Simulation summary

AuIn2Sn2 (space group Aea2) / PET-OMat-S (machine-learned potential) / G_Hill: 11.97 GPa / polycrystalline Young's modulus (Hill): 33.13 GPa / Poisson's ratio (Voigt–Reuss–Hill average): 0.384
Hf2TaC3 (space group P-3m1) / SevenNet-l3i5 (machine-learned potential) / G_Hill: 168.1 GPa / polycrystalline Young's modulus (Hill): 416.6 GPa / elastic stiffness constant C11: 476.9 GPa / elastic stiffness constant C12: 147.5 GPa / elastic stiffness constant C13: 167.5 GPa / elastic stiffness constant C33: 472.7 GPa
BaSr3In4O10 (space group P1) / SevenNet-0 (machine-learned potential) / G_Hill: 40.94 GPa / polycrystalline Young's modulus (Hill): 107.8 GPa / maximum phonon frequency at Γ (simulation cell): 610.7 cm⁻¹ / mixing enthalpy with respect to Ima2 Ba2In2O5 and Ima2 Sr2In2O5: 2.201 meV/atom / Poisson's ratio (Voigt–Reuss–Hill average): 0.317 / speed of sound (longitudinal, polycrystalline): 5.183 km/s
NaLiSrGeS4 (space group I-4) / PET-OMAD-S (machine-learned potential) / G_Hill: 12.88 GPa / polycrystalline Young's modulus (Hill): 34.82 GPa / maximum phonon frequency at Γ (simulation cell): 405.4 cm⁻¹ / Poisson's ratio (Voigt–Reuss–Hill average): 0.351 / speed of sound (longitudinal, polycrystalline): 4.293 km/s / polycrystalline shear wave velocity: 2.055 km/s
ordered Sc0.75In0.25N (space group Pm-3m) / r2SCAN meta-GGA / G_Hill: 144.4 GPa / polycrystalline Young's modulus (Hill): 351.1 GPa / mixing enthalpy with respect to Fm-3m ScN and Fm-3m InN: 47.09 meV/atom / Poisson's ratio (Voigt–Reuss–Hill average): 0.215 / speed of sound (longitudinal, polycrystalline): 8.576 km/s / polycrystalline shear wave velocity: 5.165 km/s
CoNiCu (space group I4mm) / EAM (force field) / G_Hill: 70.78 GPa / polycrystalline Young's modulus (Hill): 184.6 GPa / elastic stiffness constant C11: 278.8 GPa / elastic stiffness constant C12: 64.73 GPa / elastic stiffness constant C13: 129.8 GPa / elastic stiffness constant C33: 207.5 GPa
TaW3Mo2 (space group Amm2) / EAM (force field) / G_Hill: 128.1 GPa / polycrystalline Young's modulus (Hill): 332.8 GPa / maximum phonon frequency at Γ (simulation cell): 247.8 cm⁻¹ / mixing enthalpy with respect to Fmmm W2Mo and Fmmm Ta2Mo: -4.904 meV/atom / Poisson's ratio (Voigt–Reuss–Hill average): 0.299 / speed of sound (longitudinal, polycrystalline): 5.304 km/s
MoSiC2 (space group P6_3mc) / MACE-MPA-0 (machine-learned potential) / G_Hill: 88.81 GPa / polycrystalline Young's modulus (Hill): 226.3 GPa / elastic stiffness constant C11: 296.8 GPa / elastic stiffness constant C12: 78.33 GPa / elastic stiffness constant C13: 113.6 GPa / elastic stiffness constant C33: 303.2 GPa
HfTiCl8 (space group P2) / PET-OMat-S+D3(BJ) (machine-learned potential) / G_Hill: 6.20 GPa / polycrystalline Young's modulus (Hill): 15.92 GPa / maximum phonon frequency at Γ (simulation cell): 444.2 cm⁻¹ / mixing enthalpy with respect to P2/c HfCl4 and P2/c TiCl4: -0.707 meV/atom
Pb3S2Se (space group P-3m1) / MACE-MPA-0 (machine-learned potential) / G_Hill: 23.51 GPa / polycrystalline Young's modulus (Hill): 60.52 GPa / elastic stiffness constant C11: 76.81 GPa / elastic stiffness constant C12: 27.73 GPa / elastic stiffness constant C13: 37.38 GPa / elastic stiffness constant C33: 68.32 GPa
NiCu2Al (space group R-3m) / MACE-MPA-0 (machine-learned potential) / G_Hill: 58.08 GPa / polycrystalline Young's modulus (Hill): 151.8 GPa / elastic stiffness constant C11: 218.5 GPa / elastic stiffness constant C12: 94.05 GPa / elastic stiffness constant C13: 79.44 GPa / elastic stiffness constant C33: 237.4 GPa
Cs6OBrCl3 (space group R-3c) / DFT (PBEsol) / G_Hill: 6.35 GPa / polycrystalline Young's modulus (Hill): 16.16 GPa / elastic stiffness constant C11: 19.61 GPa / elastic stiffness constant C12: 7.77 GPa / elastic stiffness constant C13: 6.59 GPa / elastic stiffness constant C33: 25.46 GPa
ordered Si0.625Ge0.375 (space group P-43m) / PET-OMAD-S (machine-learned potential) / G_Hill: 47.28 GPa / polycrystalline Young's modulus (Hill): 118.4 GPa / ΔH_mix from the Fd-3m end members Si and Ge: 10.03 meV/atom / Poisson's ratio (Voigt–Reuss–Hill average): 0.252 / H_V (empirical estimate): 7.140 GPa / speed of sound (longitudinal, polycrystalline): 6.331 km/s
3C-silicon carbide / optB88-vdW / G_Hill: 195.6 GPa / polycrystalline Young's modulus (Hill): 448.5 GPa / elastic stiffness constant C11: 392.9 GPa / elastic stiffness constant C12: 120.8 GPa / elastic stiffness constant C44: 249.5 GPa / Poisson's ratio (Voigt–Reuss–Hill average): 0.147; vs observed: shear modulus 186 GPa (β), Young's modulus 466 GPa (beta, CVD), C11 390 GPa (cubic), C12 142 GPa (zinc blende (3C, beta), quoted earlier experiment), C44 256 GPa (β, single crystal, 298 K), Poisson's ratio 0.19 (β)
ScInGa2O6 (space group R3) / MACE-MPA-0 (machine-learned potential) / G_Hill: 70.41 GPa / polycrystalline Young's modulus (Hill): 184.1 GPa / elastic stiffness constant C11: 291.7 GPa / elastic stiffness constant C12: 142.6 GPa / elastic stiffness constant C13: 92.34 GPa / elastic stiffness constant C33: 223.9 GPa
KCoMnAs2 (space group I-4m2) / PET-OMat-S (machine-learned potential) / G_Hill: 20.65 GPa / polycrystalline Young's modulus (Hill): 52.24 GPa / elastic stiffness constant C11: 71.61 GPa / elastic stiffness constant C12: 27.87 GPa / elastic stiffness constant C13: 26.36 GPa / elastic stiffness constant C33: 41.52 GPa